Formula  Symmetry  Case  Theory  Remark  Result  lab value
orthorhombic ordered K0.5Rb1.5NiO2  Amm2  -  mBJ  -  calculated band-gap energy 3.1 eV  -
zinc-blende magnesium telluride(110)  -  6.9 Å thick layer  PBE  -  ⟨d<sub>NN</sub>⟩ 2.761 Å; extent of the slab's atomic coordinates along the surface normal 4.914 Å; minimum nearest-neighbour distance 2.742 Å  -
zinc metagermanate  C2/c  -  PBEsol  -  atomic volume 11 A^3/atom  -
rammelsbergite (NiAs2)  Pnnm  Cu substituting for Ni, 1 in 8  LAK  -  electronic density of states near the Fermi level (within about 0.4 eV) 0.336 states/eV per atom  -
PbSi4C4Sn  R3m  sheet, 2 layers  PBE  doubtful  vacuum work function 4.7 eV  -
anatase-type stannic oxide  I4<sub>1</sub>/amd  -  HSE06  -  calculated largest spacing between adjacent energy levels near the Fermi level 3.482 eV; calculated HOMO-LUMO gap 3.482 eV  SnO2 (rutile, P42/mnm): band gap 3.7 eV
copper(311)  -  10.8 Å thick layer  EAM (force field)  -  specific surface energy 1.4 J m⁻²  Cu (Fm-3m): mean surface energy 1.67 J/m²
beta-trisilicon tetranitride  -  S incorporated on the N sublattice (site 1 of 2), 1 out of 24  MACE-MPA-0 (machine-learned potential)  -  substitution energy E<sub>sub</sub> 3.2 eV  -
zinc-blende mercuric sulfide(110)  -  12.5 Å thick layer  HSE03  -  calculated direct band gap 1.058 eV  HgS (F-43m): optical gap 0.54 eV (film, absorption edge from transmission and reflection)
LiFeAs  P4/nmm  -  PBEsol  -  magnetic moment per atom 0.1 Bohr magnetons per atom  -
TaWSi4  Cmmm  (010) surface, 11.9 Å film  PBEsol  -  ⟨d<sub>NN</sub>⟩ 2.560 Å; extent of the slab's atomic coordinates along the surface normal 10.36 Å; minimum nearest-neighbour distance 2.535 Å  -
VTaC<sub>2</sub>  P4/mmm  -  PBE  -  formation energy per atom -0.5 eV atom⁻¹  -